Calculated properties

RuNi2Al2Ge (space group I4/mmm, #139) by r²SCAN → volume per atom 12.4 Å³/atom
BiSb3SSeTe4 (space group Cm, #8) by rVV10 → volume per atom 31.9 Å³/atom
ZrTiSi2O8 (space group I-4m2, #119) by rigid-ion Morse (force field) → volume per atom 10.6 Å³/atom
1T-TiSe2 (space group P-3m1) by vdW-DF3-opt1 → volume per atom 21.0 Å³/atom; vs measured: volume = 21.80 Å³/atom (diffraction)
thortveitite-type Sc2Ge2O7, +3% biaxial strain in the (100) plane by optB88-vdW → volume per atom 13.1 Å³/atom
Hf2Zr4Ni3Ru3 (space group I4/mmm) by HSE → volume per atom 16.7 Å³/atom
PtAu3 (space group C2/m, #12), +2.4% biaxial strain in the (001) plane by SG4 → volume per atom 16.6 Å³/atom
Zr4C3N (space group Cmmm, #65) by r²SCAN+SOC → volume per atom 12.8 Å³/atom
Sn3Pb6Si (space group R3m, #160) by PET-OMat-S (machine-learned potential) → volume per atom 38.9 Å³/atom
CaPt5 (space group P6/mmm, #191) by r²SCAN-L → volume per atom 18.5 Å³/atom
vacancy-ordered double perovskite Rb2TiCl6 (space group Fm-3m) by r²SCAN → volume per atom 27.8 Å³/atom; vs measured: volume = 27.13 Å³/atom (diffraction)
hexagonal ZnSe, -3% biaxial strain in the (10-10) plane by WC → volume per atom 22.3 Å³/atom; vs measured: unstrained ZnSe (P63mc): volume = 22.39 Å³/atom (diffraction)
Mg2HgZn3O6 (space group P3m1, #156) by DFT-LDA → volume per atom 12.2 Å³/atom
Ti4Cu (space group I4/mmm, #139) by r²SCAN+SOC → volume per atom 16.1 Å³/atom
YCu2Pb (space group Fm-3m) by PET-OMAD-S (machine-learned potential) → volume per atom 18.4 Å³/atom
AgCuAl2O4 (space group P-6m2, #187) by r²SCAN → volume per atom 10.5 Å³/atom
Sn4Ge3Pb2Si (space group R3m, #160) by r²SCAN → volume per atom 31.0 Å³/atom
Be3HgS3Se (space group P3m1, #156) by B3LYP → volume per atom 18.2 Å³/atom
BaFe2C2 (space group I4/mmm, #139) by GGA-PBEsol → volume per atom 13.5 Å³/atom
La2Ga3Ge (space group Pmm2, #25) by AM05 → volume per atom 22.7 Å³/atom
In2BiSbS2 (space group Cm, #8) by r²SCAN+D3(BJ) → volume per atom 29.8 Å³/atom
SrBi2S6 (space group P-31m, #162), +1% uniaxial strain along [1-100] by r²SCAN → volume per atom 28.2 Å³/atom
Sr2LaNbO6 (space group Fm-3m) by vdW-DF2 → volume per atom 16.9 Å³/atom
CdPt5P (space group P4/mmm) by HSE → volume per atom 15.6 Å³/atom
HfTi2FeOs2Al6 (space group Imm2, #44) by r²SCAN → volume per atom 14.4 Å³/atom
SrLaAgSe3 (space group Cmcm, #63) by r²SCAN → volume per atom 27.8 Å³/atom
Pt5In (space group P-62m, #189), +1.6% biaxial strain in the (0001) plane by GGA-PBEsol → volume per atom 15.9 Å³/atom
CsKPbF6 (space group P3m1, #156), -2% biaxial strain in the (0001) plane by OFR2 → volume per atom 17.3 Å³/atom
skippenite (Bi2Se2Te), -0.75% biaxial strain in the (0001) plane by GFN1-xTB (tight binding) → volume per atom 27.2 Å³/atom; vs measured: unstrained Bi2Se2Te (R-3m): volume = 29.43 Å³/atom (diffraction)
Ga6PAs4Sb (space group P3m1, #156) by PET-OMAD-S (machine-learned potential) → volume per atom 23.2 Å³/atom
SrCaOTe (space group P6_3mc, #186) by HSE → volume per atom 28.1 Å³/atom
Cu5Ag (space group P2/m) by r²SCAN → volume per atom 12.4 Å³/atom